Computed values

| Compound | Symmetry | System | Method | Remark | Result | expt. |
|---|---|---|---|---|---|---|
| RhAg2Cu2Al5 | Cm, no. 8 | applied [001]–[010] shear of +4.5% | DFT-PBE | - | average nearest-neighbor distance 2.526 angstrom; minimum first-shell coordination distance d_min of Ag 2.611 angstrom; maximum distance from Ag to its first-shell neighbors 2.932 angstrom | - |
| Ba3Si4 | P42/mnm | +1.5% biaxial strain in the (110) plane | PBE+D3(BJ) | - | theoretical E_gap 0.00 eV | - |
| CoZnTe2 | P-4m2 | - | BLYP | - | magnetic moment per atom 0.00 μB/atom | - |
| CdSn3Te4 | P-43m, no. 215 | - | DFT-r2SCAN | - | theoretical E_gap 0.00 eV | CdSn3Te4 (rock salt, Fm-3m): optical gap = 0.8 eV (film, direct, optical transmittance) |
| tiemannite (HgSe) | - | using the CdSe cell parameters | MACE-MPA-0 (machine-learned potential) | without LO-TO splitting | maximum zone-center phonon frequency (no LO-TO splitting) 111 cm⁻¹ | unstrained HgSe (F-43m): highest zone-centre phonon = 133 cm⁻¹ (90 K, Raman scattering) |
| Hf3TaTi2N6 | C2/m, no. 12 | - | PET-OMAD-S (machine-learned potential) | - | average volume per atom 10.6 A^3/atom | - |
| NbOBrI | - | sheet, +3% biaxial strain in its plane | MACE-MPA-0+D3(BJ) (machine-learned potential) | - | strain energy 17.95 meV/atom; average in-plane stress (tensile positive) 2.540 N/m | - |
| ZrNbRu2Si2 | Pm, no. 6 | uniaxially strained by +1% along [100] | PET-MAD-S 1.6 (machine-learned potential) | - | strain energy 1.155 meV/atom; axial stress under uniaxial loading (tensile positive) 2.428 GPa | - |
| ScTaO4 | P-4m2, no. 115 | at 3 gigapascals | DFT-PBE | - | theoretical lowest direct band-gap energy E_dir 3.052 eV | - |
| NbTa2 | P-3m1 | - | DFT-r2SCAN | - | density of states within about 0.2 eV of the Fermi energy 1.231 states/eV per atom; mean magnitude of the group velocity on the Fermi surface 4.124 10⁵ m/s | - |
| HfSn3O8 | Pmmm, no. 47 | +1.5% (010) biaxial strain | DFT-PBEsol | - | maximum distance from Sn to its first-shell neighbors 2.110 angstrom; lattice strain perpendicular to the (010) planes -0.612 % | - |
| TiGeC2 | P6_3mc, no. 186 | - | PET-MAD-S 1.6 (machine-learned potential) | - | lowest q = 0 optical phonon frequency ν_opt (minus sign if imaginary) 94.32 cm⁻¹ | - |
| Al2Au | Fm-3m | on the lattice of Al2Cu | DFT-PBEsol | - | average nearest-neighbor distance 2.481 angstrom; average distance from the Au site to its 8 nearest neighbors 2.481 angstrom | - |
| TaNbSi4 | P2 | +1.12% shear strain between [001] and [100] | DFT-r2SCAN | - | density of states within about 0.4 eV of the Fermi energy 0.281 states/eV per atom; strain energy 0.860 meV/atom; shearing stress 1.692 GPa | - |
| CaCu3Ti4O12 | Im-3, no. 204 | - | WC | - | magnetic moment per atom 0.00 μB/atom | - |
| GaP | I4mm | at 1.5 GPa | rVV10 | - | mass density 4.496 g cm⁻³; average nearest-neighbor distance 2.401 angstrom; average distance from the P site to its 3 nearest neighbors 2.499 angstrom | GaP (F-43m) at ambient pressure: density = 4.1297 g/cm³ (single crystal, 300 K) |
| SrZrO3 | Amm2, no. 38 | - | DFT-PBEsol | - | average volume per atom 14.2 A^3/atom | SrZrO3 (Pnma): volume = 13.79 Å³/atom (diffraction) |
| Zr3Tl | Pm-3n, no. 223 | - | revPBE | doubtful: it includes the strain energy of another functional's geometry | formation energy per atom -0.09 eV per atom | - |
| CoNiSi4 | R-3m, no. 166 | uniaxially strained by -0.75% along [11-20] | DFT-r2SCAN | - | electronic DOS g(EF) 0.179 states/eV per atom | - |
| In2GaP3 | P3m1, no. 156 | +1% (0001) biaxial strain | PET-OMat-S (machine-learned potential) | - | average volume per atom 24.9 A^3/atom | - |
| SnSiO4 | I-4 | on the lattice of GeSiO4 | MACE-MPA-0+D3(BJ) (machine-learned potential) | - | elastic stiffness coefficient c44 7.97 GPa; isotropic Poisson ratio (VRH) 0.394; longitudinal sound speed in the polycrystalline material 2.878 km s⁻¹; speed of sound (shear waves, polycrystal) 1.202 km s⁻¹; elastic Debye temperature θD 162.7 K | - |
| Ta2S5 | Cmmm, no. 65 | - | DFT-PBE | - | density of states within about 0.2 eV of the Fermi energy 0.542 states/eV per atom | - |
| B3N2P | Cm, no. 8 | uniaxially strained by -1.2% along [010] | MACE-MPA-0+D3(BJ) (machine-learned potential) | doubtful: it relaxed to a cell whose proportions differ from the given one's by over 8% | average volume per atom 7.5 A^3/atom | - |
| Ge2Si3C3Sn2 | R3m | - | rev-vdW-DF2 | - | a 3.293 angstrom; c-axis length 53.41 angstrom; mass density 4.995 g cm⁻³; average nearest-neighbor distance 2.111 angstrom | - |
| ordered CdTe0.5Se0.5 | P-4m2, no. 115 | - | mBJ | - | theoretical E_gap 1.59 eV | - |
| NiIn2 | I4/mmm, no. 139 | - | PBE+SOC | - | density of states within about 0.2 eV of the Fermi energy 0.567 states/eV per atom | - |
| BaGe | Cmcm, no. 63 | uniaxially strained by -1% along [001] | PET-OMat-S (machine-learned potential) | - | average volume per atom 33.9 A^3/atom | unstrained BaGe (Cmcm): volume = 32.45 Å³/atom (diffraction) |
| La3TiAl2O9 | P4/mmm, no. 123 | - | DFT (LDA) | - | magnetic moment per atom 0.00 μB/atom | - |
| Zr6AlSiC4 | P-6m2, no. 187 | - | MACE-MPA-0 (machine-learned potential) | - | average volume per atom 15.6 A^3/atom | - |
| Ba2BiTaO6 | Pmm2, no. 25 | uniaxially strained by +3% along [001] | GLLB-SC | doubtful | electron effective mass m* 1.51 m_0 | - |
| α′-Ag3In | - | - | DFT-PBEsol | - | a 4.138 angstrom; mass density 10.27 g cm⁻³; average nearest-neighbor distance 2.926 angstrom; minimum first-shell coordination distance d_min of Ag 2.926 angstrom; maximum distance from Ag to its first-shell neighbors 2.926 angstrom | a = 4.144 Å (diffraction) |
| Cu2PbGeSe4 | I-4, no. 82 | -1.5% (001) biaxial strain | PET-OMAD-S (machine-learned potential) | - | average volume per atom 24.5 A^3/atom | - |